{"compound": "Mn-Pt-Ni compound MnPt5Ni6", "space_group": "P4/mmm, no. 123", "method": "PBEsol", "calculated energy band gap [eV]": 0.00}
{"compound": "Hf3ZrS5Se3", "space_group": "Pm", "system": "+4.5% uniaxial strain along [100], other dimensions held", "method": "HSE06", "calculated energy band gap [eV]": 1.31}
{"compound": "Li-Ag-Ga compound LiAgGa2", "space_group": "P2/m, no. 10", "method": "LDA", "remark": "doubtful: it includes the strain energy of another functional's geometry", "enthalpy of formation [eV/atom]": -0.20}
{"compound": "TiIrSi2 (titanium iridium silicide)", "space_group": "Pmmm, no. 47", "method": "r2SCAN", "mean atomic volume [Å^3/atom]": 13.6}
{"compound": "CoPdNi2Ge4", "space_group": "Pm", "method": "PET-OMat-S (machine-learned potential)", "lowest optical phonon frequency at Γ (imaginary shown as negative) [1/cm]": 96.50}
{"compound": "Pb3ZrTi2O9", "space_group": "P4/mmm", "method": "PBEsol", "enthalpy of formation [eV/atom]": -2.40}
{"compound": "Ag2YInSe4 (silver yttrium indium selenide)", "space_group": "I-4, no. 82", "method": "SevenNet-l3i5 (machine-learned potential)", "enthalpy of formation [eV/atom]": -0.75}
{"compound": "HgZnTe2 (mercury zinc telluride)", "space_group": "P3m1, no. 156", "system": "+1.5% [0001] uniaxial strain", "method": "Stillinger-Weber (force field)", "lowest optical phonon frequency at Γ (imaginary shown as negative) [1/cm]": 46.46}
{"compound": "Ba2Si3Ge", "space_group": "C222", "method": "PBEsol", "enthalpy of formation [eV/atom]": -0.42}
{"compound": "fluorite-type AuAl2", "method": "PET-OMat-S (machine-learned potential)", "mean atomic volume [Å^3/atom]": 18.5, "measured": "volume = 18.00 Å³/atom (diffraction)"}
{"compound": "OsSnO (osmium tin oxide)", "space_group": "Pmn21, no. 31", "system": "+2.4% equibiaxial strain in (001), other strain components zero", "method": "PBEsol", "calculated energy band gap [eV]": 0.29}
{"compound": "Zr2AlN (zirconium aluminum nitride)", "space_group": "P63/mmc, no. 194", "system": "+2.4% (0001) biaxial strain", "method": "PBEsol", "unit-cell parameter a [Å]": 3.300, "c-axis length [Å]": 14.08, "calculated density [g/cm3]": 5.587, "⟨dNN⟩ [Å]": 2.447, "smallest first-neighbour distance of zirconium [Å]": 2.271, "distance from Zr to its farthest first-shell neighbor [Å]": 2.271}
{"compound": "Te-I", "method": "PBE", "lowest optical phonon frequency at Γ (imaginary shown as negative) [1/cm]": 79.89}
{"compound": "zinc-blende MgSe", "method": "LDA", "orientationally averaged electronic relative permittivity εr,∞": 4.817, "long-wavelength refractive index n∞ averaged over polarisation directions": 2.195, "double refraction (ne − no)": 0.000, "measured": "MgSe (rock salt, Fm-3m): electronic permittivity = 5.9, refractive index = 2.44 (at 589 nm)"}
{"compound": "Ba6VSiO10", "space_group": "I-42m", "method": "PBEsol", "N(E) within ~0.4 eV of EF [states/eV per atom]": 0.175, "electron spin polarization in an energy window around EF [%]": 87.67, "maximum local spin moment [μB]": 0.824}
{"compound": "CoNiGeSi", "space_group": "P4mm, no. 99", "system": "+3% (100) biaxial strain", "method": "LDA", "N(E) within ~0.2 eV of EF [states/eV per atom]": 0.497, "⟨vF⟩ [10⁵ m/s]": 3.331, "strain energy Es [meV/atom]": 8.352, "mean in-plane stress σ∥ (positive = tensile) [GPa]": 3.494}
{"compound": "NiO (nickel oxide)", "space_group": "R-3m, no. 166", "system": "-2.4% [0001] uniaxial strain", "method": "revPBE", "net magnetic moment μ [μ_B/atom]": 0.00}
{"compound": "CsCuCl3 (cesium copper chloride)", "space_group": "C2221, no. 20", "system": "+1% (001) biaxial strain", "method": "PBEsol", "unit-cell parameter a [Å]": 7.306, "unit cell dimension b [Å]": 12.12, "c-axis length [Å]": 11.81, "calculated density [g/cm3]": 3.847, "⟨dNN⟩ [Å]": 2.484, "smallest first-neighbour distance of chlorine [Å]": 2.206}
{"compound": "Mg2CdFeO4 (magnesium cadmium iron oxide)", "space_group": "P4/mmm, no. 123", "system": "under an applied pressure of 5 GPa", "method": "PBEsol", "unit-cell parameter a [Å]": 3.952, "c-axis length [Å]": 5.706, "calculated density [g/cm3]": 5.234, "⟨dNN⟩ [Å]": 2.091, "smallest first-neighbour distance of magnesium [Å]": 2.437, "distance from Mg to its farthest first-shell neighbor [Å]": 2.437}
{"compound": "GeTiO3", "space_group": "R-3", "system": "-1% biaxial strain in the (0001) plane", "method": "rev-vdW-DF2", "mean atomic volume [Å^3/atom]": 14.0}
{"compound": "Cd4Mg2S5Te", "space_group": "P3m1, no. 156", "method": "HSE03", "calculated energy band gap [eV]": 1.03}
{"compound": "orthorhombic tridymite (SiO2)", "space_group": "C2221, no. 20", "system": "-1.5% [010] uniaxial strain", "method": "PBE", "remark": "doubtful", "harmonic average of the effective mass of holes over crystal directions [m0]": 2.250}
{"compound": "NaLiSc2Te4", "space_group": "P4/mmm", "method": "PBE", "enthalpy of formation [eV/atom]": -1.03}
{"compound": "Na2BiSbO6", "space_group": "R3", "system": "+1% biaxial strain in the (0001) plane", "method": "SCAN", "mean atomic volume [Å^3/atom]": 13.7}
{"compound": "L10 MnGa", "system": "without spin polarization", "method": "PBE", "remark": "doubtful: it includes the strain energy of another functional's geometry", "energy difference ΔE with respect to the ferromagnetically initialised state [meV per Mn atom]": 540.6}
{"compound": "HFeO2", "space_group": "P-1, no. 2", "method": "rSCAN", "maximum local spin moment [μB]": 4.005, "measured": "HFeO2 (α (goethite), Pnma): ordered moment = 4 μB (for Fe)"}
{"compound": "W-Mo-Ir-Al compound WMoIr3Al7", "space_group": "P312, no. 149", "method": "MACE-MPA-0 (machine-learned potential)", "remark": "without LO-TO splitting", "highest optical phonon frequency at Γ [1/cm]": 283}
{"compound": "Mo-Co-Al compound MoCoAl2", "space_group": "P4/mmm, no. 123", "method": "PBE", "remark": "without LO-TO splitting", "highest optical phonon frequency at Γ [1/cm]": 361}
{"compound": "Bi4SSeTe4", "space_group": "C2/m, no. 12", "method": "PBE+D3(BJ)", "mean atomic volume [Å^3/atom]": 31.2}
{"compound": "NiSi (nickel silicide)", "space_group": "Pmmn, no. 59", "system": "+2.4% (100) biaxial strain", "method": "PET-MAD-S 1.6 (machine-learned potential)", "lowest optical phonon frequency at Γ (imaginary shown as negative) [1/cm]": 171.0}
{"compound": "Mg3ZnO4", "space_group": "Pm-3m", "method": "PBE+D3(BJ)", "remark": "without LO-TO splitting", "highest optical phonon frequency at Γ [1/cm]": 521}
{"compound": "L12 Pt3Ga", "space_group": "Pm-3m", "system": "on the lattice of Pt3Al", "method": "PET-MAD-S 1.6 (machine-learned potential)", "Hill-averaged shear modulus GH [GPa]": 70.90, "E_Hill [GPa]": 192.5, "elastic tensor component C11 [GPa]": 290.8, "elastic tensor component C12 [GPa]": 192.3, "elastic tensor component C44 [GPa]": 90.48, "νH": 0.357}